Calculated properties

## Ni2CuSn [P63/mmc, hexagonal]
r2SCAN results
volume: 14 Å³/atom
lab value: Ni2CuSn (Fm-3m): volume 13.05 Å³/atom (diffraction)

## HfPt2Cu [I4/mmm, tetragonal]
r2SCAN results
density of states within about 0.2 eV of the Fermi level: 0.345 states/eV per atom
mean Fermi velocity: 6.146 10⁵ m/s
Drude plasma energy (mean over directions): 5.045 eV
Drude plasma energy (in the basal plane): 4.170 eV
Drude plasma energy (along c): 6.450 eV
resistivity times mean free path, ρλ (mean over directions): 13.50 10⁻¹⁶ Ω m²

## Cu3AuN [Pm-3m, cubic]
PBEsol results
density of states within about 0.2 eV of the Fermi level: 0.452 states/eV per atom
shear modulus (Hill average): 52.75 GPa
Young's modulus (Hill average): 144.0 GPa
elastic constant C11: 257.8 GPa
elastic constant C12: 136.9 GPa
elastic constant C44: 48.17 GPa

## Mo4Ru [I4/m, tetragonal]
r2SCAN results
density of states within about 0.2 eV of the Fermi level: 0.909 states/eV per atom
Drude plasma energy (mean over directions): 6.223 eV
Drude plasma energy (in the basal plane): 5.887 eV
Drude plasma energy (along c): 6.847 eV
resistivity times mean free path, ρλ (mean over directions): 6.715 10⁻¹⁶ Ω m²
resistivity times mean free path, ρλ (in the basal plane): 7.532 10⁻¹⁶ Ω m²

## half-Heusler ZrPdGe
PET-OMAD-S (machine-learned potential) results
bulk modulus: 129 GPa

## GaAlB2Sb4 [Amm2, orthorhombic]
LDA results
computed band gap: 0.0 eV

## Ca2SnSe2S [Imm2, orthorhombic]
rSCAN results
hole mass (harmonic mean over directions): 0.263 m_e

## GeSc2Te4 [R-3m, rhombohedral], (0001) in-plane biaxial strain of +1%
r²SCAN+rVV10 results
volume: 29 Å³/atom